Calculated properties

| Formula | Space group | System | Method | Remark | Result | experiment |
|---|---|---|---|---|---|---|
| TiCrN2 | R-3m | - | GGA-PBEsol | - | density 5.998 g/cm³; mean distance to the nearest neighbour 2.060 Å | - |
| SrScGa₈ | C2/m | - | GGA-PBEsol | - | density 5.863 g/cm³; mean distance to the nearest neighbour 2.631 Å; lattice constant a 11.36 Å; lattice constant b 4.556 Å; lattice constant c 8.069 Å; β of the conventional cell 110.6 ° | - |
| NiC₃P₄ | I4̄2m | - | GGA-PBEsol | - | density 4.050 g/cm³; mean distance to the nearest neighbour 1.908 Å; lattice constant a 4.496 Å; lattice constant c 8.870 Å; mean distance from the C site to its 4 nearest neighbours 1.918 Å | - |
| ε-HfH₂ | - | - | GGA-PBE | - | density 11.43 g/cm³; mean distance to the nearest neighbour 2.051 Å; lattice constant a 3.493 Å; lattice constant c 4.299 Å; mean distance from the Hf site to its 8 nearest neighbours 2.051 Å | density = 11.4 g/cm³, a = 4.882 Å (tetragonal, 298 K, face-centred tetragonal cell) |
| SnSSe | P-6m2 | - | PBE+D3(BJ) | - | density 5.562 g/cm³; mean distance to the nearest neighbour 2.725 Å; lattice constant a 3.722 Å; lattice constant c 11.43 Å; mean distance from the Sn site to its 6 nearest neighbours 2.725 Å | - |
| AgCuSn₂ | P3̄m1 | - | GGA-PBEsol | - | density 8.348 g/cm³; mean distance to the nearest neighbour 2.661 Å; lattice constant a 4.215 Å; mean distance from the Ag site to its 8 nearest neighbours 2.810 Å | - |
| ordered ZrS₁.₅Te₀.₅ | P3m1 | - | PBE+D3(BJ) | - | density 4.822 g/cm³; mean distance to the nearest neighbour 2.625 Å; lattice constant a 3.593 Å; lattice constant c 12.51 Å; mean distance from the Zr site to its 6 nearest neighbours 2.661 Å | - |
| InBN2 | P-6m2 | - | rev-vdW-DF2 | - | density 4.964 g/cm³; mean distance to the nearest neighbour 1.867 Å; lattice constant a 3.080 Å; lattice constant c 18.77 Å; mean distance from the In site to its 3 nearest neighbours 1.955 Å | - |
| ordered Ge₀.₂Sn₀.₈ | R3̄m | - | GGA-PBEsol | - | density 5.608 g/cm³; mean distance to the nearest neighbour 2.722 Å; lattice constant a 4.507 Å; lattice constant c 55.30 Å; mean distance from the Sn site to its 4 nearest neighbours 2.778 Å | - |
| CdAg | Pm3̄m | - | GGA-PBEsol | - | density 10.09 g/cm³; mean distance to the nearest neighbour 2.867 Å; lattice constant a 3.310 Å; mean distance from the Cd site to its 8 nearest neighbours 2.867 Å | a = 3.33 Å (β', CsCl type, 298 K) |
| ScTaO₄ | P4̄m2 | - | DFT-LDA | - | density 7.908 g/cm³; mean distance to the nearest neighbour 2.008 Å; lattice constant a 3.462 Å; lattice constant c 5.079 Å; mean distance from the Sc site to its 8 nearest neighbours 2.197 Å | - |
| ordered Cd₀.₅Hg₀.₅Ni₂O₄ | I4̄m2 | - | GGA-PBE | - | density 7.016 g/cm³; mean distance to the nearest neighbour 1.984 Å; lattice constant a 5.953 Å; lattice constant c 9.025 Å; mean distance from the Hg site to its 4 nearest neighbours 2.210 Å | - |
| Al | Fm3̄m | +1% biaxial strain parallel to (001) | GGA-PBEsol | - | density 2.726 g/cm³; mean distance to the nearest neighbour 2.848 Å; shortest distance from Al to its first shell of neighbours 2.848 Å; longest distance from Al to its first shell of neighbours 2.867 Å; strain normal to the (001) plane -0.392 % | unstrained Al (Fm-3m): density = 2702 kg/m³, or 2.702 g/cm³ (300 K) |
| In2SbAs | I-42d | - | GGA-PBEsol | - | density 5.688 g/cm³; mean distance to the nearest neighbour 2.686 Å; lattice constant a 6.299 Å; lattice constant c 12.55 Å; mean distance from the Sb site to its 4 nearest neighbours 2.807 Å | - |
| ordered BiIn₀.₅Ga₀.₅O₃ | P6̄m2 | - | GGA-PBE | doubtful | density 7.796 g/cm³ | - |
| HfPt₃S₈ | C2/m | - | PBE+D3(BJ) | - | density 7.305 g/cm³; mean distance to the nearest neighbour 2.410 Å; lattice constant a 10.79 Å; lattice constant b 7.060 Å; lattice constant c 6.086 Å; β of the conventional cell 90.21 ° | - |
| 4H-Si | P6₃/mmc | - | GGA-PBE | - | density 2.284 g/cm³; mean distance to the nearest neighbour 2.364 Å; lattice constant a 3.859 Å; lattice constant c 12.67 Å; mean distance from the Si site to its 4 nearest neighbours 2.367 Å | a = 3.837, c = 12.586 Å (4-layer polytype, synchrotron X-ray diffraction); Si (Fd-3m): density = 2.33 g/cm³ (bulk) |
| NbSiC₂ | P3m1 | - | GGA-PBE | - | density 4.852 g/cm³; mean distance to the nearest neighbour 1.973 Å; lattice constant a 3.233 Å; lattice constant c 10.97 Å; mean distance from the Nb site to its 4 nearest neighbours 2.076 Å | - |
| SiC | P3m1 | - | GGA-PBEsol | - | density 3.153 g/cm³; mean distance to the nearest neighbour 1.792 Å; lattice constant a 2.751 Å; lattice constant c 19.33 Å; mean distance from the C site to its 4 nearest neighbours 1.723 Å | SiC (mixed 4H and 6H, P63mc): density = 3.21 g/cm³ (ceramic, sintered with 1.5 wt% C added, about 0.6 wt% O in powder) |
| Cd₃SnS₄ | Cmmm | - | GGA-PBEsol | - | density 5.876 g/cm³; mean distance to the nearest neighbour 2.713 Å; lattice constant a 7.739 Å; lattice constant b 10.96 Å; lattice constant c 3.893 Å; mean distance from the Sn site to its 2 nearest neighbours 2.798 Å | - |
| Cu | Cmcm | - | GGA-PBEsol | - | density 8.855 g/cm³; mean distance to the nearest neighbour 2.431 Å; lattice constant a 2.431 Å; lattice constant b 7.926 Å; lattice constant c 2.473 Å; shortest distance from Cu to another atom 2.431 Å | Cu (cubic, Fm-3m): density = 8.92 g/cm³ (293 K) |
| ReTiMo2Te8 | Pmm2 | - | rVV10 | - | density 7.472 g/cm³; mean distance to the nearest neighbour 2.759 Å; lattice constant a 3.658 Å; lattice constant b 13.89 Å; lattice constant c 6.327 Å; mean distance from the Re site to its 6 nearest neighbours 2.745 Å | - |
| hexagonal YAlO₃ | - | - | r²SCAN | - | density 4.630 g/cm³; mean distance to the nearest neighbour 1.929 Å; lattice constant a 3.456 Å; lattice constant c 11.37 Å; mean distance from the Y site to its 6 nearest neighbours 2.250 Å | a = 3.68, c = 10.52 Å ((1,0)-type); YAlO3 (orthorhombic perovskite, Pnma): density = 5.35 g/cm³ |
| Co₃Pd₃In₂Bi₂ | Pmm2 | - | GGA-PBEsol | - | density 10.73 g/cm³; mean distance to the nearest neighbour 2.528 Å; lattice constant a 4.386 Å; lattice constant b 5.299 Å; lattice constant c 7.611 Å; mean distance from the Pd site to its 11 nearest neighbours 2.834 Å | - |
| AgPdSi₂ | Cmcm | - | GGA-PBE | - | density 6.780 g/cm³; mean distance to the nearest neighbour 2.533 Å; lattice constant a 3.727 Å; lattice constant b 19.26 Å; lattice constant c 3.691 Å; mean distance from the Ag site to its 10 nearest neighbours 2.955 Å | - |
| WSeO₆ | P2₁ | - | GGA-PBEsol | - | density 5.680 g/cm³; mean distance to the nearest neighbour 1.731 Å; lattice constant a 4.094 Å; lattice constant b 7.341 Å; lattice constant c 6.979 Å; β of the conventional cell 90.04 ° | - |
| ScAl3N4 | Cm | - | r²SCAN | - | density 3.326 g/cm³; mean distance to the nearest neighbour 1.909 Å; lattice constant a 11.57 Å; lattice constant b 3.205 Å; lattice constant c 5.598 Å; β of the conventional cell 118.9 ° | - |
| HfZr2SiO8 | R-3m | - | GGA-PBEsol | - | density 7.119 g/cm³; mean distance to the nearest neighbour 2.045 Å; lattice constant a 3.556 Å; lattice constant c 33.05 Å; mean distance from the Si site to its 8 nearest neighbours 2.020 Å | - |
| PbMgSSe | P3m1 | - | GGA-PBE | - | density 5.902 g/cm³; mean distance to the nearest neighbour 2.784 Å; lattice constant a 3.997 Å; lattice constant c 6.964 Å; mean distance from the Mg site to its 6 nearest neighbours 2.741 Å | - |
| Sn3SiS8 | Pmmm | - | GGA-PBE | - | density 3.881 g/cm³; mean distance to the nearest neighbour 2.471 Å; lattice constant a 3.680 Å; lattice constant b 8.582 Å; lattice constant c 8.681 Å; mean distance from the S site to its first shell of neighbours 2.577 Å | - |
| LiCH₃Se₃ | Pna2₁ | - | r²SCAN+D3(BJ) | - | density 2.598 g/cm³; mean distance to the nearest neighbour 1.597 Å; lattice constant a 12.46 Å; lattice constant b 8.389 Å; lattice constant c 6.331 Å; mean distance from the Se site to its first shell of neighbours 1.646 Å | - |
| CaSeO4 | I41/a | - | GGA-PBE | - | density 3.903 g/cm³; mean distance to the nearest neighbour 1.809 Å; lattice constant a 5.119 Å; lattice constant c 11.89 Å; mean distance from the Se site to its 4 nearest neighbours 1.678 Å | density = 3.93 g/cm³ (tetragonal), a = 5.054, c = 11.678 Å (single crystal, single-crystal X-ray diffraction) |